With DFT-PBEsol, we obtain for Sc2Pd2LiAu (Amm2) a lowest Γ-point phonon frequency excluding acoustic modes (imaginary reported as negative) of 17.24 cm-1. With DFT (r2SCAN), we obtain for cubic NiPdScMg (F-43m, #216) a density of electronic states g(E) within roughly 0.2 eV on either side of the Fermi level of 0.623 states/eV per atom, an average electron speed at the Fermi level of 5.619 10⁵ m/s, a free-carrier plasma energy averaged over all directions of 6.420 eV and a directionally averaged resistivity–mean free path product of 7.658 10⁻¹⁶ Ω m². Calculations on tetragonal RuIrCaSi<sub>2</sub> (I-4m2, #119) (lattice fixed to that of CaIrRuGe<sub>2</sub>) with DFT (r2SCAN) yield an average nearest-neighbour interatomic distance of 2.575 Å and a mean bond length between the Si site and its 5 nearest neighbours of 2.473 Å. Calculations on Zn2Hg2SeS3 (P1) with DFT (r2SCAN) (remark: without LO-TO splitting) yield a highest optical phonon frequency at Γ of 328 cm-1. Experimentally, NbNO (P21/c) has a volume of 10.65 Å³/atom (diffraction). Calculations on monoclinic NbNO (C2/m, #12) with DFT (r2SCAN) yield an average volume per atom of 13.5 A^3/atom. With rev-vdW-DF2, we obtain for hexagonal Nb<sub>4</sub>B<sub>2</sub>SnTe (P-6m2, #187) a density of electronic states g(E) within roughly 0.2 eV on either side of the Fermi level of 0.423 states/eV per atom. In experiments on CuInTe2 (I-42d), the band gap is 0.96 eV. Calculations on chalcopyrite copper indium telluride with SCAN+rVV10 yield a calculated E<sub>g</sub> (direct) of 0.203 eV. With hybrid DFT (HSE06), we obtain for orthorhombic ordered Ba<sub>0.5</sub>Sr<sub>0.5</sub>AgGe<sub>3</sub> (Amm2, #38) a compression modulus of 61 GPa. With hybrid DFT (HSE06), we obtain for cubic AlLa<sub>3</sub>O (Pm-3m, #221) a density of electronic states g(E) within roughly 0.2 eV on either side of the Fermi level of 0.327 states/eV per atom. Calculations on trigonal Pb<sub>2</sub>CGe (P3m1, #156) with r2SCAN+SOC yield an average volume per atom of 24.8 A^3/atom. Calculations on In2Ga2AlSb5 (I-4m2) with optB88-vdW yield an average volume per atom of 33.0 A^3/atom. With hybrid DFT (HSE06), we obtain for tetragonal Ga<sub>2</sub>Se<sub>2</sub>Te (I4<sub>1</sub>md, #109) (ε<sub>biax</sub> = -4.5% in the (110) plane, all other strains zero) a calculated bandgap of 2.34 eV.